DFT results

r²SCAN0 run on A15 Ti3Ir finished: lattice parameter a = 4.983 Å [experimental value: a = 5.002 Å (diffraction)]